Calculated properties

ErBiW₂O₉ [Pnma] | MS2 | lattice constant a: 31.857 Å | lattice constant b: 5.618 Å | lattice constant c: 3.917 Å; vs expt.: a = 32.112, b = 5.64, c = 3.958 Å (293 K, diffraction, on the paper's own axes)
InTe [Fm-3m] | SCAN | volume: 29.9 Å³/atom; vs expt.: volume 29.22 Å³/atom (diffraction)
AgBiP₂S₆ [P1̄] | HSE06 (remark: it relaxed far from the starting structure) | calculated band gap: 2.16 eV; vs expt.: band gap 1.7 eV (powder, 295 K, diffuse reflectance)
wittichenite BiCu₃S₃, on the r2SCAN structure | r2SCANh | calculated band gap: 1.59 eV; vs expt.: optical gap 1.45 eV (approximate value)
palmierite-type strontium orthophosphate | BEEF-vdW | lattice constant a: 5.475 Å | lattice constant c: 20.093 Å; vs expt.: a = 5.39, c = 19.79 Å
skutterudite CeOs₄P₁₂ | HSE06 | spin moment of Ce: 0.90 μB
herzenbergite (tin(II) sulfide) | r2SCAN0 (remark: of the electrons alone, at long wavelengths) | refractive index: 3.06 | birefringence: 0.204; vs expt.: SnS (Pnma): refractive index 3.6 (single crystal, doped, infrared reflectivity)
thallium bismuth sulfide [R3̄m] | r2SCAN+D4 | formation energy: -0.51 eV/atom